DFT results

zinc-blende AgI
functional: PBEsol
remark: without LO-TO splitting
highest Γ-point phonon frequency: 107 cm^-1
experiment: AgI (P63mc): highest zone-centre phonon = 112 cm⁻¹ (nanostructure, Raman scattering)

tetragonal ordered In0.5Al0.5P [No. 115], +1% uniaxial strain along [110]
functional: PET-OMAD-S+D3(BJ) (machine-learned potential)
remark: without LO-TO splitting
highest Γ-point phonon frequency: 425 cm^-1

cubic barium boride (BaB6) [No. 221], -3.6% biaxial strain in the (110) plane
functional: PET-OMAD-S+D3(BJ) (machine-learned potential)
remark: without LO-TO splitting
highest Γ-point phonon frequency: 1241 cm^-1

monoclinic Pb2Hg2Se3Te [No. 6]
functional: MACE-MPA-0 (machine-learned potential)
remark: without LO-TO splitting
highest Γ-point phonon frequency: 160 cm^-1

tetragonal Ti-Ta-Nb-Ru compound TiTa2Nb2Ru5 [No. 123]
functional: PET-MAD-S 1.6 (machine-learned potential)
remark: without LO-TO splitting
highest Γ-point phonon frequency: 231 cm^-1

CdBe3S2Te2 [Cmm2]
functional: SevenNet-0 (machine-learned potential)
remark: without LO-TO splitting
highest Γ-point phonon frequency: 486 cm^-1

tetragonal tantalum vanadium sulfide (TaVS5) [No. 107]
functional: PET-OMAD-S (machine-learned potential)
remark: without LO-TO splitting
highest Γ-point phonon frequency: 512 cm^-1

tetragonal ordered Ga0.75Al0.25 [No. 123]
functional: PET-OMAD-S (machine-learned potential)
remark: without LO-TO splitting
highest Γ-point phonon frequency: 221 cm^-1

hexagonal ZrSiC2 [No. 186]
functional: r2SCAN+D3(BJ)
remark: without LO-TO splitting
highest Γ-point phonon frequency: 829 cm^-1

orthorhombic hafnium zirconium molybdenum silicide (Hf2ZrMoSi4) [No. 47]
functional: PET-OMAD-S (machine-learned potential)
remark: without LO-TO splitting
highest Γ-point phonon frequency: 379 cm^-1

hexagonal Sn [No. 194]
functional: GFN1-xTB (tight binding)
remark: without LO-TO splitting
highest Γ-point phonon frequency: 221 cm^-1
experiment: Sn (β-Sn, I41/amd): highest zone-centre phonon = 132.5 cm⁻¹ (Γ5 mode, neutron scattering)

orthorhombic In2GaB2Sb5 [No. 44]
functional: MACE-MPA-0 (machine-learned potential)
remark: without LO-TO splitting
highest Γ-point phonon frequency: 445 cm^-1